Computed values

compound	symmetry	method	remark	net spin moment [μB/atom]	measured
AcF3	P63/mmc, no. 194	DFT (r2SCAN)	-	0.00	-
Ca4Al6O13	I-43m	DFT (r2SCAN)	-	0.00	-
Ni3N	Cmmm	DFT (r2SCAN)	-	0.00	-
ZnBeSe2	Pm	DFT (r2SCAN)	-	0.00	-
L10 FePt	P4/mmm	DFT (r2SCAN)	-	1.78	net moment = 1.7 μB/atom
Ga2Si2O7	P21/c	r2SCANh	-	0.00	-
NH4TlGe2Cl6	P21, no. 4	r2SCAN+rVV10	-	0.00	-
Cu3In5As2Se6	I-43m, no. 217	r2SCAN+rVV10	-	0.00	-
Ti2ReAl	Fm-3m, no. 225	DFT (PBEsol)	-	0.00	-
Fe17Pt2	I4/mmm, no. 139	DFT (r2SCAN)	the magnetic order is undecided	0.00	-
Hf7Au6Al2N5	Cm, no. 8	DFT (r2SCAN)	-	0.00	-
Ti2Au3C	P63/mmc, no. 194	DFT (r2SCAN)	-	0.00	-